Computed values

Q: What does r2SCANh give for orthorhombic LaScO3 in Pnma?
A: The computed energy gap is 5.51 eV.
When it is measured, the band gap is 6.0 eV (onset of optical conductivity).

Task: estimate the B3LYP result for cubic calcium titanium trioxide.
Answer: computed energy gap 3.68 eV
Experimentally, CaTiO3 (Pnma) has a band gap of 3.5 eV (powder).

Q: What does r2SCANh give for tetragonal CsPb₂Br₅ (at the r2SCAN+rVV10 geometry)?
A: The computed energy gap is 3.98 eV.
Experiment gives it an optical gap of 3.26 eV (tetragonal, powder, UV-visible absorption spectroscopy).

Q: What does HSE06+D3 give for cubanite (CuFe₂S₃) (remark: D3 may have made this false)?
A: The computed energy gap is 1.76 eV.

Q: What does r2SCANh give for Rb₂Zn₃(SeO₃)₄ in P2₁/c, no. 14?
A: The computed energy gap is 5.44 eV.

Q: What does PBE0 give for Mn₂ZnAs₂ in P3̄m1, no. 164?
A: The computed energy gap is 1.80 eV.

Task: estimate the r2SCAN0 result for EuPO4 in P21/c.
Answer: computed energy gap 4.46 eV

Q: What does PBEsol give for malayaite (CaSnSiO₅)?
A: The computed energy gap is 3.45 eV.

Q: What does evGW0 give for orpiment (arsenious sulfide) (at the r2SCAN+rVV10 geometry)?
A: The computed energy gap is 3.13 eV.
Measurements on As2S3 (P21/c) find a band gap of 2.7 eV (monoclinic alpha (orpiment), optical absorption).

Q: What does CAM-B3LYP give for B6P in R-3m (on the r2SCAN structure)?
A: The computed energy gap is 5.99 eV.
In experiments on it, the band gap is 3.3 eV (300 K, indirect).

Q: What does HSE06+D3 give for TlBiTe2 in R-3m?
A: The computed energy gap is 0.52 eV.

Q: What does HSEsol give for Cu2SnS3 in Cc?
A: The computed energy gap is 0.74 eV.

Q: What does HSEsol give for chalcopyrite silver aluminium diselenide?
A: The computed energy gap is 2.24 eV.
When it is measured, the band gap is 2.55 eV (chalcopyrite).

Task: estimate the vdW-DF-cx result for ZnAs2 in P21/c.
Answer: computed energy gap 0.27 eV
In the lab, it shows a band gap of 1.05 eV (monoclinic, exciton optical spectroscopy).

Task: estimate the PBEsol-1/2 result for thio-LISICON Li₄GeS₄ (r²SCAN-relaxed geometry).
Answer: computed energy gap 3.55 eV
In experiments on Li4GeS4 (Pnma), the band gap is 4.13 eV (orthorhombic).

Q: What does BLYP give for tetragonal caesium superoxide?
A: The computed energy gap is 0.00 eV.

Task: estimate the CAM-B3LYP result for K₂PdSe₁₀ in Pbam, no. 55 (at the r2SCAN+rVV10 geometry).
Answer: computed energy gap 4.27 eV

Q: What does revTPSS give for L21 Ru₂VGe?
A: The computed energy gap is 0.00 eV.

Q: What does HISS give for cubic GaV₄S₈ (r²SCAN-relaxed geometry)?
A: The computed energy gap is 0.00 eV.
When it is measured, the band gap is 0.26 eV (cubic lacunar spinel, single crystal, 300 K, infrared reflectivity).

Task: estimate the B3LYP result for α-germanium(II) selenide in Pnma, no. 62 (remark: it relaxed far from the starting structure).
Answer: computed energy gap 2.35 eV
In the lab, GeSe (Pnma) shows a band gap of 1.1 eV (orthorhombic, indirect).

Task: estimate the PBE0 result for Magnéli phase tetratitanium heptaoxide.
Answer: computed energy gap 2.21 eV
In the lab, Ti4O7 (phase not stated) shows an optical gap of 0.25 eV (low-temperature phase, absorption onset near 5 um, optical absorption onset).

Task: estimate the HLE17 result for Ba₅In₄Te₄S₇ in Imm2, no. 44 (at the r2SCAN+rVV10 geometry).
Answer: computed energy gap 1.67 eV
When it is measured, the band gap is 2.13 eV (optical absorption edge).

Q: What does BEEF-vdW give for scheelite-type lead molybdenum oxide?
A: The computed energy gap is 2.96 eV.

Task: estimate the HSE06 result for lithium azide in C2/m, no. 12.
Answer: computed energy gap 5.06 eV